Calculated properties

We ran MACE-MPA-0 (machine-learned potential) on NiSi2 (space group Fm-3m) (+0.75% biaxial strain in the (110) plane) and found that its lowest optical-branch frequency at the BZ center (negative for an imaginary mode) is 254.1 cm-1.
We ran optPBE-vdW on black phosphorus (P) (remark: without LO-TO splitting) and found that its highest phonon wavenumber at q = 0 (without LO–TO splitting) is 451 cm-1. As measured, it has a highest zone-centre phonon of 467 cm⁻¹ (orthorhombic A17 black phosphorus, Raman).
When CaY3Pt4Zn2 (space group C2) is calculated with LDA (remark: doubtful: it includes the strain energy of another functional's geometry), the formation energy per atom is -1.00 eV atom⁻¹.
We ran PET-OMat-S (machine-learned potential) on Cs2CaZn2Se3S (space group Cm, No. 8) and found that its formation energy per atom is -1.21 eV atom⁻¹.
When CsPbBr3 (space group Cmcm, No. 63) ((010) biaxial strain, ε = +2.4%) is calculated with PBEsol (remark: without LO-TO splitting), the highest phonon wavenumber at q = 0 (without LO–TO splitting) is 137 cm-1.
We ran SOGGA on Sc2SbTe (space group R-3m, No. 166) (remark: without LO-TO splitting) and found that its highest phonon wavenumber at q = 0 (without LO–TO splitting) is 229 cm-1.
We ran LDA on Sr2OsRuFe2Si4 (space group C222, No. 21) (remark: not the ground state) and found that its DOS near E_F (about ±0.2 eV) is 0.871 states/eV per atom, its spin polarisation in the vicinity of the Fermi level is -44.69 % and its maximum site-projected spin moment is 1.293 Bohr magnetons.
We ran HSE06 on AgLi2LaP2 (space group P-3m1) (+3% uniaxial strain along [0001], other dimensions held) and found that its average nearest-neighbor distance ⟨d_NN⟩ is 2.667 angstrom, its minimum distance from P to its nearest neighbors is 2.570 angstrom and its longest P bond length in the first coordination shell is 3.057 angstrom.